First-principles data

Calculations on CuGaSeS in I212121 with r2SCAN yield a magnetic moment per atom of 0.0 Bohr magnetons per atom.
Calculations on tetragonal AgScOSe in P4/nmm, tetragonal with HSEsol yield a magnetic moment per atom of 0.0 Bohr magnetons per atom.
Calculations on MnNiAl2 in P4/mmm with r2SCAN yield a magnetic moment per atom of 0.7 Bohr magnetons per atom. In the lab, Ni0.5Mn0.5Al (alloy, Pm-3m) shows a saturation moment per atom of 0.385 μB (4 K, vibrating sample magnetometry).
Calculations on CaLaO2(O2) in Cm with r2SCAN (remark: the magnetic order is undecided) yield a magnetic moment per atom of 0.2 Bohr magnetons per atom.
With r2SCAN, we obtain for trigonal CdInPS in P3m1, trigonal a magnetic moment per atom of 0.0 Bohr magnetons per atom.
With r²SCAN+U, we obtain for monoclinic LaRhWO₆ in C2/m, monoclinic a magnetic moment per atom of 0.0 Bohr magnetons per atom.
With r2SCAN, we obtain for HfMn2Co3Sb3 in Imm2 a magnetic moment per atom of 0.7 Bohr magnetons per atom.
Calculations on monoclinic K₄Cu₂O₃ in C2/c, monoclinic with r²SCAN+U yield a magnetic moment per atom of 0.0 Bohr magnetons per atom.